Simulation summary

CaGaAlSe₄ (I4̄, no. 82) was studied in HSE06, where its mean atomic volume equals 27.1 A^3/atom. BBr₃ (P6₃/m, no. 176) was studied in r2SCAN+D4, where its mean atomic volume equals 31.0 A^3/atom. As measured, it has a volume of 30.65 Å³/atom (diffraction). Be2MnF6 (C2/c) was studied in r2SCAN+U+rVV10, where its mean atomic volume equals 11.7 A^3/atom. BeHBO₃ (Cc, no. 9) was studied in r²SCAN, where its mean atomic volume equals 7.0 A^3/atom. MnVF₆ (R3̄, no. 148) was studied in r2SCAN+U, where its mean atomic volume equals 13.2 A^3/atom. LiCl·6H2O (C2) was studied in r²SCAN, where its mean atomic volume equals 7.8 A^3/atom. CuInS₂ (Pna2₁, no. 33) was studied in PBE, where its mean atomic volume equals 21.8 A^3/atom. In experiments on CuInS2 (I-42d), the volume is 21.20 Å³/atom (diffraction). Y₈Rh₃Si₈ (Pm, no. 6) was studied in r²SCAN, where its mean atomic volume equals 20.6 A^3/atom. orthorhombic CsClO₄ was studied in r²SCAN, where its mean atomic volume equals 19.4 A^3/atom. In the lab, CsClO4 (F-43m) shows a volume of 21.01 Å³/atom (diffraction). Within r²SCAN, FeSi-type PtGa is found to have a mean atomic volume of 14.9 A^3/atom. Within r²SCAN, CsMn₂F₅ (I422, no. 97) is found to have a mean atomic volume of 19.7 A^3/atom. Within r²SCAN, W3Re3Be2Si (P-62m) is found to have a mean atomic volume of 13.3 A^3/atom. Within r2SCAN+U, NaCo3O6 (C2/m) is found to have a mean atomic volume of 11.4 A^3/atom. Nb5GaSn2 (I4/mcm) was studied in PBE, where its mean atomic volume equals 18.6 A^3/atom. In experiments on it, the volume is 18.13 Å³/atom (diffraction). Ba3InO4Cl (P-43m) was studied in r²SCAN, where its mean atomic volume equals 22.6 A^3/atom. AcCl2F (P63/mmc) was studied in r2SCAN+rVV10, where its mean atomic volume equals 25.0 A^3/atom. Zr₃MnOs₂ (P4/mmm, no. 123) was studied in r²SCAN, where its mean atomic volume equals 17.9 A^3/atom. Within PBE, delafossite YCuO2 (R-3m) is found to have a mean atomic volume of 15.6 A^3/atom. SnVF₈ (C2/m, no. 12) was studied in r2SCAN+rVV10, where its mean atomic volume equals 12.2 A^3/atom. NpReB4 (Pbam) was studied in r²SCAN, where its mean atomic volume equals 10.4 A^3/atom. Within HSE06, CsTaF₆ (P6₃/mmc, no. 194) is found to have a mean atomic volume of 30.1 A^3/atom. MgCdZn₂Te₄ (I4̄, no. 82) was studied in r2SCAN+rVV10, where its mean atomic volume equals 30.9 A^3/atom. Within PBE, TiVCl₆ (R3̄, no. 148) is found to have a mean atomic volume of 22.6 A^3/atom. Cr₃VCl₂F₆ (C2/m, no. 12) was studied in r2SCAN+rVV10, where its mean atomic volume equals 15.8 A^3/atom.